DFT results

ordered Hf₀.₂₅Zr₀.₇₅N [P4/mmm, tetragonal] / GGA-PBE / formation enthalpy: -1.8 eV/atom
NaLi2As [Fm-3m] / GGA-PBEsol / second-order elastic constant C44: 31.75 GPa / Poisson's ratio (Hill): 0.200 / longitudinal wave speed c_L in a polycrystal: 5.015 km/s / transverse elastic wave velocity in the polycrystal: 3.072 km/s / Debye temperature from elastic constants: 398.6 K
tetragonal SrWO₄ / GGA-PBE / average electron effective mass: 2.64 m0
rhombohedral Al₄C₃ [R3̄m, rhombohedral], at 5 GPa / r²SCAN / hole effective mass (harmonic mean over directions): 0.764 m0
C [Fd3̄m, cubic], -0.8% biaxial strain in the (001) plane / PET-OMat-S (machine-learned potential) / atomic volume: 6 Å³/atom; vs experimental value: unstrained C (Fd-3m): volume = 5.67 Å³/atom (293 K, diffraction)
HfTaN₂ [P3̄m1, trigonal] / MACE-MPA-0 (machine-learned potential) / formation enthalpy: -1.2 eV/atom
B2 NiAl / PET-OMAD-S (machine-learned potential) / polycrystalline shear modulus in the Voigt-Reuss-Hill approximation: 61.54 GPa / Hill-averaged Young's modulus: 163.1 GPa / second-order elastic constant C11: 187.7 GPa / second-order elastic constant C12: 139.6 GPa / second-order elastic constant C44: 113.2 GPa / Poisson's ratio (Hill): 0.325; vs experimental value: shear modulus = 76 GPa, Young's modulus = 188 GPa, C11 = 211.5 GPa (B2), C12 = 143.2 GPa (B2), C44 = 112.1 GPa (single crystal), Poisson's ratio = 0.313 (polycrystal, 295 K)
vacancy-ordered double perovskite Cs2TeCl6 [Fm-3m] / r²SCAN / lattice parameter a: 10.55 Å / crystal density: 3.424 g cm⁻³ / nearest-neighbor distance averaged over all atoms: 2.816 Å; vs experimental value: a = 10.467 Å (single crystal, 293 K, single-crystal X-ray diffraction), density = 3.51 g/cm³ (cubic)
Zr2MoN [P63/mmc] / GGA-PBEsol (remark: without LO-TO splitting) / ω_max(Γ): 509 cm⁻¹
Li₂CN₂ [I4/mmm, tetragonal], +2% uniaxial strain along [001] / GGA-PBEsol / average electron effective mass: 0.71 m0
CaBe2P2 [P-3m1] / GGA-PBE / hole effective mass (harmonic mean over directions): 0.269 m0
zinc-blende BeS, +3% uniaxial strain along [111] / PET-OMAD-S (machine-learned potential) / E_strain: 6.970 meV atom⁻¹ / uniaxial stress (tension positive): 5.263 GPa
beta-cristobalite-type GeO2 [I-42d] / GGA-PBEsol / bulk modulus K: 27 GPa; vs experimental value: GeO2 (rutile type, P42/mnm): bulk modulus = 265 GPa (K' fixed at 4, high-pressure X-ray diffraction)
TiAl₂ [Fm3̄m, cubic] / PET-OMAD-S (machine-learned potential) / bulk modulus K: 68 GPa
GaAs, at 4 GPa / GW (G0W0@PBEsol) / calculated bandgap energy: 1.7 eV; vs experimental value: GaAs (sphalerite, F-43m) at ambient pressure: band gap = 1.43 eV (at Γ)
tetragonal YPO₄ / PET-OMAD-S (machine-learned potential) / atomic volume: 12 Å³/atom; vs experimental value: volume = 11.90 Å³/atom (diffraction)
Al / LAK / atomic volume: 16 Å³/atom; vs experimental value: volume = 16.60 Å³/atom (diffraction)
Hg₂Ge [Fm3̄m, cubic] / GGA-PBE / calculated bandgap energy: 0.0 eV
TiRhAl₂ [P4/mmm, tetragonal], on the lattice of TiAgAl2 / r²SCAN / calculated bandgap energy: 0.0 eV
InP, at 6 GPa / r²SCAN / atomic volume: 24 Å³/atom; vs experimental value: InP (F-43m) at ambient pressure: volume = 25.03 Å³/atom (diffraction)
SrGaGeH [P3m1, trigonal], +1% biaxial strain in the (0001) plane / GGA-PBEsol / atomic volume: 19 Å³/atom
ordered Ga₀.₅Al₀.₅Sb [R3̄m, rhombohedral] / GGA-PBEsol (remark: without LO-TO splitting) / ω_max(Γ): 212 cm⁻¹
Ag2Ga3 [P-3m1] / SCAN / D(E) averaged from about 0.2 eV below to about 0.2 eV above E_F: 0.345 states/eV per atom
CdAs₂ [I4₁22, tetragonal], at 1.5 GPa / GGA-PBE (remark: doubtful: the gap is so narrow that the bands may be inverted) / average electron effective mass: 0.19 m0; vs experimental value: CdAs2 (I4122) at ambient pressure: electron mass = 0.2 m_e
rhombohedral Bi [R-3m] / PET-OMAD-S (machine-learned potential) / atomic volume: 34 Å³/atom; vs experimental value: volume = 35.39 Å³/atom (diffraction)
ordered Mg₀.₅Zn₀.₅O [P6̄m2, hexagonal], +2% biaxial strain in the (0001) plane / rigid-ion Morse (force field) / atomic volume: 11 Å³/atom
Hf₂CO [P3̄m1, trigonal] / GGA-PBEsol (remark: doubtful) / orientationally averaged unscreened plasma frequency: 3.444 eV
Hf₄CN₃ [Pm3̄m, cubic] / GGA-PBEsol / Debye temperature from elastic constants: 536.3 K
cubic Li₂S / HSE06 / calculated E_g (direct): 5.473 eV
YGaN₂ [P4̄m2, tetragonal], -1% biaxial strain in the (001) plane / GGA-PBE / calculated bandgap energy: 0.4 eV
rock-salt TaC [Fm-3m], -0.5% biaxial strain in the (001) plane / r²SCAN (remark: without LO-TO splitting) / ω_max(Γ): 558 cm⁻¹
hexagonal close-packed Os, +2.25% shear strain between [0001] and [1-100] / LDA / D(E) averaged from about 0.2 eV below to about 0.2 eV above E_F: 0.593 states/eV per atom / average band velocity magnitude at E_F: 8.017 10⁵ m/s / orientationally averaged unscreened plasma frequency: 8.640 eV / direction-averaged ρλ: 5.422 10⁻¹⁶ Ω m²